DFT results

Calculations on Ti2CoRuPt2Cu2 (space group Pmmm, #47) (1 + 1 superlattice) with GGA-PBEsol yield an average distance from Ru to its 12 nearest neighbors of 2.682 angstrom.
Calculations on a 2D sheet of BiAsSe2Te (two layers, turned 180°, Te over Se) with HSEsol (remark: doubtful) yield an IP of 6.10 eV.
Calculations on Ti2AgLi (space group P4mm, #99) with MACE-MPA-0 (machine-learned potential) yield a B0 of 58 GPa.
Calculations on cubic Laves phase ZrIr2 with PET-OMAD-S (machine-learned potential) yield a V/N of 16.5 Å³ per atom. As measured, it has a volume of 16.61 Å³/atom (diffraction).
Calculations on a 2D sheet of SiSSe (two layers, parallel, Se over Se) with DFT-LDA yield a computed min. direct gap of 1.137 eV.
Calculations on a 2D sheet of bismuth trisulfide (two layers, turned 180°, S over Bi) with PET-MAD-S 1.6+D3(BJ) (machine-learned potential) yield a binding energy per unit area between the two layers of 0.322 J/m².
Calculations on Mg2TeSe (space group P4/mmm, #123) (1 + 1 superlattice) with PBEsol+SOC yield a me* of 0.24 m₀.
With rSCAN, we obtain for HfTiPd2Cd2Zn2 (space group Pmm2) (1 + 1 superlattice) (remark: doubtful: it includes the strain energy of another functional's geometry) a formation energy per atom of -0.25 eV per atom.